Simulation summary

Task: estimate the DFT-HSE06 result for Rb3CO3F (space group P63/m).
Answer: formation energy per atom -2.00 eV atom⁻¹

Q: What does DFT-r2SCAN give for SrB2PtO6 (space group R-3, rhombohedral) (+3% (11-20) biaxial strain, out-of-plane dimension fixed)?
A: The lowest ω_opt(Γ) (< 0 if imaginary) is 101.2 cm^-1, the one-third of the trace of the high-frequency dielectric tensor is 4.150 and the static refractive index n(0) averaged over directions is 2.037.

Task: estimate the DFT-PBEsol result for TiSiO4 (space group I-4, tetragonal).
Answer: compression modulus 103 GPa

Q: What does DFT-PBEsol give for RbLaSSe (space group R3m, rhombohedral)?
A: The average electron effective mass is 0.63 m_0.

Q: What does DFT-r2SCAN give for InGa2BSb3P (space group Cm, monoclinic) ((010) plane strained biaxially by +1%)?
A: The energy relative to the unstrained structure is 1.820 meV atom⁻¹ and the mean in-plane stress (negative in compression) is 1.085 GPa.

Q: What does DFT-HSE06 give for Lu4SnC2Sb (space group P-6m2, hexagonal) (using the Sc4SnC2Sb cell parameters)?
A: The calculated E_gap is 0.00 eV.

Q: What does DFT-r2SCAN give for Ca2Sc3GaTe8 (space group Pm, monoclinic) (using the Ca2Al3GaTe8 cell parameters) (remark: without LO-TO splitting)?
A: The ω_max(Γ) is 319 cm^-1.

Task: estimate the vdW-DF-C09 result for NiCu2Al (space group F-43m, cubic).
Answer: DOS near E_F (about ±0.2 eV) 0.392 states/eV per atom and average Fermi velocity 8.248 10⁵ m/s

Task: estimate the DFT-HSE06 result for Ni2AgSb (space group Fm-3m).
Answer: DOS near E_F (about ±0.2 eV) 0.365 states/eV per atom and average Fermi velocity 8.942 10⁵ m/s

Task: estimate the DFT-HSE06 result for Fe3Ir (space group Pm-3n, cubic).
Answer: calculated E_gap 0.00 eV

Q: What does DFT-r2SCAN give for AuSn (space group P-6m2, hexagonal) (using the AuAl cell parameters)?
A: The lowest ω_opt(Γ) (< 0 if imaginary) is 153.1 cm^-1.

Task: estimate the SevenNet-l3i5 (machine-learned potential) result for CoPtSi2 (space group Pmn21, orthorhombic) (remark: without LO-TO splitting).
Answer: ω_max(Γ) 395 cm^-1

Task: estimate the DFT-r2SCAN result for zircon-type HfSiO4 ((001) plane strained biaxially by +2%).
Answer: energy relative to the unstrained structure 10.55 meV atom⁻¹ and mean in-plane stress (negative in compression) 7.497 GPa

Task: estimate the PET-OMat-S (machine-learned potential) result for AgCuF6 (space group P312, trigonal) (under +2.4% shear between [11-20] and [1-100]) (remark: without LO-TO splitting).
Answer: ω_max(Γ) 475 cm^-1

Q: What does DFT-r2SCAN give for FePt3B2 (space group Fmm2) (remark: without LO-TO splitting)?
A: The ω_max(Γ) is 381 cm^-1.

Q: What does DFT-HSE06 give for Cd4Zn2Al (space group I4/mmm, tetragonal)?
A: The calculated E_gap is 0.00 eV.

Q: What does DFT-PBEsol give for Ag2Ni5 (space group I4/mmm, tetragonal)?
A: The C13 is 160.0 GPa, the C33 is 207.6 GPa, the C44 is 86.69 GPa, the largest on-site spin moment is 0.636 μB, the VRH Poisson's ratio is 0.345 and the polycrystalline longitudinal sound velocity is 5.148 km/s.

Task: estimate the PET-OMAD-S+D3(BJ) (machine-learned potential) result for Cd3SeTe2 (space group Imm2, orthorhombic).
Answer: mean atomic volume 30.9 A^3/atom

Q: What does DFT-PBEsol give for CdScAu2Si2 (space group P-6m2, hexagonal)?
A: The lowest ω_opt(Γ) (< 0 if imaginary) is 80.34 cm^-1.

Task: estimate the DFT-HSE06 result for CuPt3Al8 (space group Pm-3m, cubic).
Answer: DOS near E_F (about ±0.4 eV) 0.334 states/eV per atom

Q: What does DFT-r2SCAN give for LuScIn4S8 (space group C2/m, monoclinic) (remark: without LO-TO splitting)?
A: The ω_max(Γ) is 298 cm^-1.

Task: estimate the vdW-DF2 result for Be2Hg2STe3 (space group Pmm2) (-3% biaxial strain in the (001) plane) (remark: without LO-TO splitting).
Answer: ω_max(Γ) 458 cm^-1

Task: estimate the vdW-DF2 result for ε-FeSi-type NiSi (under uniaxial strain of +2.4% in the [001] direction) (remark: without LO-TO splitting).
Answer: ω_max(Γ) 316 cm^-1
As measured, NiSi (Pnma) has a highest zone-centre phonon of 398 cm⁻¹ (film, Raman scattering at room temperature).

Task: estimate the DFT-HSE06 result for ordered K1.5Li0.5O (space group Ibam, orthorhombic).
Answer: mean atomic volume 19.9 A^3/atom

Task: estimate the GFN1-xTB (tight binding) result for ordered In0.8Al0.2P (space group I-4m2, tetragonal).
Answer: lowest ω_opt(Γ) (< 0 if imaginary) 47.44 cm^-1

Q: What does vdW-DF3-opt1 give for Li2MgBr4 (space group Cmmm, orthorhombic)?
A: The lowest ω_opt(Γ) (< 0 if imaginary) is 73.61 cm^-1.

Q: What does PET-OMat-S (machine-learned potential) give for TiWAl (space group Cmcm, orthorhombic) (remark: without LO-TO splitting)?
A: The ω_max(Γ) is 351 cm^-1.

Task: estimate the DFT-r2SCAN result for CoNi2Ga (space group P4/mmm) (-2% uniaxial strain along [001]).
Answer: lowest ω_opt(Γ) (< 0 if imaginary) 180.6 cm^-1

Task: estimate the HSEsol result for BaIr2Ni (space group R3m, rhombohedral).
Answer: DOS near E_F (about ±0.2 eV) 0.565 states/eV per atom and average Fermi velocity 1.206 10⁵ m/s

Task: estimate the DFT-r2SCAN result for ordered W0.8Mo0.2 (space group Fmmm, orthorhombic) (under uniaxial strain of +1.6% in the [010] direction).
Answer: largest Mo–ligand distance in the first coordination shell 2.768 Å and mean lateral strain ε_lat -0.443 %

Q: What does DFT-PBEsol give for Sr2BiSbO6 (space group C2/m, monoclinic)?
A: The θ_D^el is 355.5 K.

Q: What does rVV10 give for TiSnS4 (space group P3m1) (-3% biaxial strain in the (0001) plane)?
A: The energy relative to the unstrained structure is 19.91 meV atom⁻¹ and the mean in-plane stress (negative in compression) is -5.103 GPa.